Simulation summary

crystal & space group & system & theory & remark & result & expt. \\
\hline
Hf4Zr2C3N3 & Cm & point defect B_C (site 2 of 3), 8.33% B doping & r2SCAN & - & density of states within about 0.4 eV of the Fermi energy 0.195 states/eV per atom & - \\
Cu2Sb-type MnAlGe & P4/nmm & - & PBEsol & - & lattice parameter a 3.860 Å; c-axis lattice parameter 5.826 Å & a = 3.914 Å \\
Sr2InPO6(110) surface & Fm-3m & thickness t = 5.4 Å & HSE06@PBE & - & theoretical minimum direct band gap 3.501 eV & - \\
ordered Ta0.6Nb0.4N & Amm2 & point defect S_N (site 2 of 5), 10% S doping & PBEsol & - & density of states within about 0.4 eV of the Fermi energy 0.142 states/eV per atom & - \\
Ti3SnS8 & - & Sc substituting for Ti in a sheet, 1 in 9 & r2SCAN & - & work function φ 6.7 eV & - \\
Co2CuAl & - & slab model of the (001) surface, around 8 Å in thickness, indices relative to the ordered structure's axes & r2SCAN & - & magnetic moment per atom 0.8 μB per atom & - \\
VRuNb2O8 & Immm & - & PBEsol & doubtful & magnetic moment per atom 0.0 μB per atom & - \\
MnWO4 & P2/c & (001) surface, 5.0 Å film & PW91 & - & ionization potential (IP) 5.8 eV & - \\
Mg4SiGe3N8 & P1 & - & HSE06@PBE & - & theoretical band gap 4.5 eV & - \\
ScNbPTe2 & R3m & - & PBE+D3(BJ) & - & lattice parameter a 3.656 Å; c-axis lattice parameter 28.84 Å; mass density 6.326 g/cm3; avg. NN distance r_NN 2.657 Å; average interlayer spacing 9.615 Å & - \\
VSe2 & P-3m1 & - & r2SCAN & not the ground state & magnetic moment per atom 0.3 μB per atom & - \\
InBP2 & R3m & neutral point defect V_In, calculated in a cell of 28 atoms & PBEsol & - & average outward movement of the atoms coordinating the defect site -0.413 Å; largest displacement of a host atom 0.607 Å & - \\
NaLi2N3O6 & Imm2 & - & PBE & - & mass density 2.046 g/cm3; avg. NN distance r_NN 1.524 Å; lattice parameter a 5.216 Å; lattice parameter b 10.19 Å; c-axis lattice parameter 5.341 Å; average distance between Na and its 7 nearest neighbours 2.454 Å & - \\
ferroelectric LiTaO3 & R3c & (11-20) surface, 7.7 Å film & PBEsol & - & ionization potential (IP) 7.0 eV & - \\
K3P(0001) surface & P63/mmc & thickness t = 15.2 Å & PBE & - & CBM depth below vacuum 1.9 eV & - \\
ZrVP & Pnma & - & PBEsol & - & lattice parameter a 6.567 Å; lattice parameter b 3.478 Å; c-axis lattice parameter 7.825 Å; mass density 6.435 g/cm3; avg. NN distance r_NN 2.493 Å; minimum distance between any two atoms 2.418 Å & a = 6.602, b = 3.538, c = 7.908 Å (diffraction, on the paper's own axes) \\
Ti3AlN4(11-20) surface & P3m1 & thickness t = 8.0 Å & PET-OMAD-S (machine-learned potential) & - & surface formation energy 1.9 J/m^2 & - \\
Ta6AsP5 & P-62m & - & PET-OMAD-S (machine-learned potential) & - & E_f -0.8 eV/atom & - \\
NiO & - & slab model of the (001) surface, thickness ~10 Å, Cu replacing the outermost Ni atoms & PBEsol & - & theoretical band gap 0.0 eV & - \\
IrPt3Si4 & Pm & - & BLYP & - & density of states within about 0.4 eV of the Fermi energy 0.230 states/eV per atom & - \\
Sc2Al & P63/mmc & point defect Ga_Al, on 1 of 12 sublattice sites & r2SCAN & - & density of states within about 0.4 eV of the Fermi energy 1.026 states/eV per atom & - \\
CdHgTe2 & P-4m2 & - & MACE-MPA-0 (machine-learned potential) & - & highest phonon frequency at q = 0 for the cell used in the calculation 128.1 cm⁻¹; formation energy referenced to the F-43m phases of CdTe and HgTe 1.622 meV/atom & - \\
zincblende ZnS(110) surface & F-43m & thickness t = 7.6 Å & r2SCAN+rVV10 & - & CBM depth below vacuum 3.4 eV & electron affinity = 3.8 eV ((110) face, photoemission ionisation energy minus band gap) \\
CsCl-type KCl(110) surface & - & thickness t = 7.9 Å & r2SCAN & - & surface formation energy 0.2 J/m^2 & KCl (Fm-3m): surface energy = 0.11 J/m² (298 K) \\